First-principles data

- alpha-cristobalite O2Si(100) surface in P41212, no. 92, t_film = 7.6 Å: MS2 ionisation energy 8.09 eV; vs expt.: O2Si (amorphous): ionisation energy 9.4 eV
- monoclinic P2W: PBEsol lattice parameter along the a axis 8.467 angstrom, unit cell dimension b 3.151 angstrom, lattice parameter c 7.454 angstrom, density 9.407 g/cm^3, ⟨dNN⟩ 2.381 angstrom, lattice angle β of the conventional cell 119.2 °; vs expt.: a = 8.49, b = 3.162, c = 7.456 Å (alpha, monoclinic OsGe2-type, single crystal, single-crystal X-ray diffraction, on the paper's own axes), density 9.3 g/cm³ (α)